1. Ge2Rh in Fm-3m: PET-OMat-S (machine-learned potential) longitudinal speed of sound in a polycrystal 4.170 km/s, transverse speed of sound in a polycrystal 1.278 km/s, elastic Debye temperature 166.8 K
2. Sc2InAgSe4 in P2/m: PET-MAD-S 1.6 (machine-learned potential) bulk modulus 50 GPa
3. C12H16CdN2O8 in C2/m: r2SCAN+D3(BJ) energy of formation -0.58 eV per atom
4. rock-salt InN in Fm-3m: rev-vdW-DF2 volume 13.1 Å³ per atom [observed: InN (P63mc): volume 15.39 Å³/atom (diffraction)]